First-principles data

Formula & Symmetry & Case & experiment & Method & Remark & Maximum local spin moment [μB] \\
\hline
O3-type NaCrS2 & R-3m & - & ordered moment = 3 μB (O3-type layered, rhombohedral, for Cr, quoted experimental value) & DFT (PBEsol) & - & 2.682 \\
perovskite KNiF3 & Pm-3m & - & ordered moment = 1.9 μB (perovskite, for Ni, neutron diffraction) & DFT (r2SCAN) & - & 1.800 \\
cubic Li₃Sb & - & neutral hydrogen interstitial defect, 32-atom simulation cell & - & DFT (r2SCAN) & - & 0.155 \\
CaI₂ & Pnnm & neutral hydrogen interstitial defect, 24-atom simulation cell & - & DFT (r2SCAN) & doubtful & 0.493 \\
rhombohedral CrBr₃ & - & 2D form, 2L & - & DFT (PBE) & - & 2.761 \\
VF₄ & P2₁/c & 2D form, 1 monolayer & - & DFT (LDA) & - & 1.069 \\
YAlO₃ & R-3c & substitutional nitrogen impurity at the oxygen site, 8.33% N doping & - & DFT (r2SCAN) & doubtful & 0.526 \\
GaAlSb₂ & P3m1 & neutral antisite antimony on the gallium sublattice, 36-atom simulation cell & - & hybrid DFT (HSE06) & - & 0.000 \\